First-principles data

When PNS (Cc) is calculated with r2SCAN+rVV10, the V/N is 16.6 Å3/atom. We ran GGA-PBE on LaAlO3 (Imma) and found that its V/N is 11.2 Å3/atom. In experiments on LaAlO3 (Pm-3m), the volume is 11.08 Å³/atom (diffraction). When Sm3CuSiS7 (P63) is calculated with r2SCANh (remark: 4f levels left out), the calculated VBM–CBM gap is 2.52 eV. When BiTeI (P42/mmc) is calculated with HSE, the calculated minimum direct band gap is 0.91 eV. In experiments on BiTeI (P-3m1), the band gap is 0.38 eV.